Calculated properties

With HSEsol, we obtain for 1T-Se2Zr (on the lattice of SnSe2) a calculated band gap of 0.78 eV. Experiment gives unstrained Se2Zr (1T, P-3m1) a band gap of 1.2 eV.
With r²SCAN, we obtain for O6Pb2SnTi [Fm-3m, No. 225] a calculated smallest direct gap of 3.024 eV.
With PBE, we obtain for ScInGa2O6 [Cm] a volume of 12.4 Å³ per atom.
With PET-OMat-S (machine-learned potential), we obtain for ordered Ta0.5Nb0.5W [C2/m, No. 12] (remark: without LO-TO splitting) a top optical phonon of 233 cm⁻¹.
With EAM (force field), we obtain for AgCu2Ni [R3m, No. 160] (-1% uniaxial strain along [0001]) a volume of 13.3 Å³ per atom.
Calculations on YGaN2 [R-3m] with PBE yield a density of 6.341 g/cm³, a mean distance to the nearest neighbour of 2.276 Å, a lattice constant a of 3.314 Å, a lattice constant c of 15.42 Å and a mean distance from the Y site to its 6 nearest neighbours of 2.366 Å.
With PBE+D3(BJ), we obtain for BiCl16Nb2Sb [C2, No. 5] (+3% uniaxial strain along [010], other dimensions held) an energy relative to the unstrained cell of 0.599 meV/atom and a uniaxial stress, positive in tension of 0.410 GPa.
With LDA, we obtain for As2Cu3Pt [P-4m2, No. 115] (+4.5% shear strain between [001] and [110]) a density of states within about 0.2 eV of the Fermi level of 0.381 states/eV per atom and an energy relative to the unstrained cell of 0.978 meV/atom.
With r²SCAN, we obtain for Ge2HfN4 [Pm] a mean distance from the Hf site to its 4 nearest neighbours of 2.014 Å.
With SevenNet-l3i5 (machine-learned potential), we obtain for LaPt5 [P6/mmm, No. 191] (+3% biaxial strain in the (0001) plane, other dimensions held) an energy relative to the unstrained cell of 36.13 meV/atom and a mean in-plane stress, positive in tension of 9.401 GPa.
With MACE-MPA-0 (machine-learned potential), we obtain for Mg3CdZn4Te8 [Pm] an energy of formation of -0.63 eV per atom.
With WC, we obtain for HfNbO4 [P-4m2, No. 115] (remark: doubtful: it includes the strain energy of another functional's geometry) an energy of formation of -3.16 eV per atom.